{"formula": "Bi3(TeO6)(BO3)", "sg": "P63, No. 173", "case": "single point on the r2SCAN geometry", "xc": "r²SCANh", "computed smallest valence-to-conduction band separation at the same k-point [eV]": 4.11}
{"formula": "RbAuI3", "sg": "C2/m, No. 12", "xc": "MS2", "volume per atom [Å^3/atom]": 41, "expt.": "volume = 40.85 Å³/atom (295 K, diffraction)"}
{"formula": "ferroelectric LiTaO3", "case": "single point on the r2SCAN geometry", "xc": "LC-ωPBE", "computed energy band gap [eV]": 10.9, "expt.": "band gap = 4.7 eV"}
{"formula": "CeWO4Cl", "sg": "Pc, No. 7", "xc": "B3LYP", "net magnetic moment μ [μB per atom]": 0.1}
{"formula": "gray antimony (Sb)", "xc": "optB88-vdW", "bulk modulus K [GPa]": 35, "expt.": "bulk modulus = 42 GPa (trigonal)"}
{"formula": "LiH", "sg": "Fm-3m, No. 225", "xc": "r²SCAN", "bulk modulus K [GPa]": 36, "expt.": "bulk modulus = 31.3 GPa (single crystal, 298 K, natural Li isotopes, adiabatic)"}
{"formula": "VOCl", "sg": "Pmmn, No. 59", "xc": "revTPSS", "remark": "it relaxed far from the starting structure; in its own antiferromagnetic order", "net magnetic moment μ [μB per atom]": 0.0}
{"formula": "CsLu7S11", "sg": "Cmce, No. 64", "xc": "rev-vdW-DF2", "volume per atom [Å^3/atom]": 25, "expt.": "volume = 25.13 Å³/atom (293 K, diffraction)"}
{"formula": "C14 TiCr2", "sg": "P63/mmc, No. 194", "xc": "vdW-DF2", "bulk modulus K [GPa]": 180, "expt.": "bulk modulus = 159 GPa (C14)"}
{"formula": "Gd4GaSbS9", "sg": "Aea2, No. 41", "case": "single point on the r2SCAN geometry", "xc": "LC-ωPBE", "computed energy band gap [eV]": 7.9, "expt.": "band gap = 2.41 eV (orthorhombic)"}
{"formula": "ErVO4", "sg": "I41/amd", "xc": "HSE06+D3", "cell length a [Å]": 7.010, "lattice constant c [Å]": 6.188, "expt.": "a = 7.1, c = 6.279 Å (zircon)"}
{"formula": "brucite Mg(OH)2", "sg": "P-3m1, No. 164", "xc": "DFT-LDA", "cell length a [Å]": 3.099, "lattice constant c [Å]": 4.442, "expt.": "a = 3.147, c = 4.769 Å (brucite, 299 K, X-ray diffraction)"}
{"formula": "BaY2ZnO5", "sg": "Pnma, No. 62", "xc": "HSE06+D3", "computed energy band gap [eV]": 4.8}
{"formula": "fluorite CdF2", "xc": "r²SCANh", "ωTO(Γ) [1/cm]": 225, "expt.": "zone-centre TO phonon = 204 cm⁻¹ (fluorite, F1u mode, infrared)"}
{"formula": "K3NaSn3Se8", "sg": "P4/nbm", "case": "on the r2SCAN+rVV10 structure", "xc": "evGW0", "computed energy band gap [eV]": 3.1, "expt.": "K3NaSn3Se8 (tetragonal): band gap = 2.2 eV"}
{"formula": "Li2SiO3", "sg": "Cmc21, No. 36", "xc": "optB86b-vdW", "volume per atom [Å^3/atom]": 10, "expt.": "volume = 9.84 Å³/atom (diffraction)"}